Calculations on hexagonal DyPdIn (space group No. 189) with GGA-PBE yield a ρ of 9.62 g/cc, an energy relative to competing phases of -38 meV atom⁻¹ and a DOS at E_F of 0.85 per eV per atom.
Calculations on Pb2Th3O8 (space group I4/mmm) (compare: mixture) with PBEsol against the same mixture yield an energy above the competing phase assemblage at the GGA-PBEsol level of 21 meV atom⁻¹.
With r²SCAN, we obtain for monoclinic TiMoNi2B2 (space group No. 11) a net spin moment of 0.00 μB per atom.
With HSE, we obtain for SrCaGe (space group Pnma) a net spin moment of 0.00 μB per atom.
With r²SCAN, we obtain for tetragonal GaNbO4 (gallium orthoniobate) (space group No. 109) a mean atomic volume of 10.9 Å3/atom. Experiment gives GaNbO4 (C2) a volume of 12.59 Å³/atom (diffraction).
With r²SCAN+U, we obtain for monoclinic NiMnO(PO4) (space group No. 15) a calculated lowest direct bandgap of 0.81 eV.
Calculations on tetragonal ordered Mg0.5Zn0.5Pt (space group No. 139) with r²SCAN yield a net spin moment of 0.00 μB per atom.
With GGA-PBE, we obtain for tetragonal LuOCl (lutetium oxide chloride) (space group No. 129) a heat of formation of -2.97 eV atom⁻¹. In the lab, LuOCl (R-3m) shows a formation enthalpy of -981 kJ/mol (powder, 298 K, oxide melt drop solution calorimetry).